First-principles data

- PtCuMnMg in F4̄3m, no. 216: DFT-PBEsol (remark: not the ground state) mean atomic volume 14.2 Å^3/atom
- WNiP₂ in P6₃/mmc, no. 194: PET-OMat-S (machine-learned potential) mean atomic volume 13.7 Å^3/atom
- Mn3FeHg2Al2 in Fmmm: MACE-MPA-0 (machine-learned potential) mean atomic volume 15.3 Å^3/atom
- Bi₃Cd₄Rb in P4/mmm, no. 123: MACE-MPA-0 (machine-learned potential) mean atomic volume 33.9 Å^3/atom
- Cd₃Hg₂S₃Se₂ in Imm2, no. 44: DFT-PBEsol mean atomic volume 26.4 Å^3/atom
- Nb3C2N in Immm: OFR2 mean atomic volume 11.0 Å^3/atom
- Al₂B₄SbPAs₄ in Cm, no. 8: DFT-r2SCAN mean atomic volume 16.9 Å^3/atom
- SnCuSb₂ in I4̄2d, no. 122, ε_biax = +0.75% in the (001) plane: DFT-r2SCAN mean atomic volume 29.7 Å^3/atom
- NaBaAs in P-62m: SevenNet-0 (machine-learned potential) mean atomic volume 31.1 Å^3/atom
- PtNiW₂ in Pmm2, no. 25, under an applied pressure of 2 GPa: DFT-HSE06 mean atomic volume 14.1 Å^3/atom
- Zn₃Sn₂CuO₆ in P4mm, no. 99: rev-vdW-DF2 mean atomic volume 15.1 Å^3/atom
- YTaBi2O8 in Immm: DFT-r2SCAN mean atomic volume 14.3 Å^3/atom
- MoTiSe₄ in Cmm2, no. 35: rev-vdW-DF2 mean atomic volume 21.1 Å^3/atom
- Pd₅Mn in Amm2, no. 38: DFT-r2SCAN mean atomic volume 14.9 Å^3/atom
- AlHf₂C MAX phase: N12 mean atomic volume 16.1 Å^3/atom
- V₂U in Fd3̄m, no. 227: r2SCAN+SOC mean atomic volume 16.0 Å^3/atom
- NbScSr₂O₆ in C2/m, no. 12: MACE-MPA-0 (machine-learned potential) mean atomic volume 13.6 Å^3/atom
- SnIn₄C₂Se in P6̄m2, no. 187: DFT-PBEsol mean atomic volume 18.6 Å^3/atom
- AlGaAsSb in P2/m, no. 10: MS0 mean atomic volume 26.8 Å^3/atom
- CoFeTi₂ in P4/mmm, no. 123: MACE-MPA-0 (machine-learned potential) mean atomic volume 13.1 Å^3/atom
- Al₂GaScN₄ in Pm, no. 6, Pm ordering, 46% unlike pairs: DFT-PBEsol mean atomic volume 11.6 Å^3/atom
- WSb₂ in I4/mcm, no. 140: SevenNet-l3i5 (machine-learned potential) mean atomic volume 21.4 Å^3/atom
- cobalt arsenic sulfide in Pmn2₁, no. 31, starting structure Pmn2_1: DFT-PBEsol mean atomic volume 14.3 Å^3/atom [measured: CoAsS (Pca21): volume 14.49 Å³/atom (diffraction)]
- Si₃C₂Ge in Cm, no. 8, ε_biax = -1.5% in the (001) plane: SevenNet-l3i5 (machine-learned potential) mean atomic volume 13.4 Å^3/atom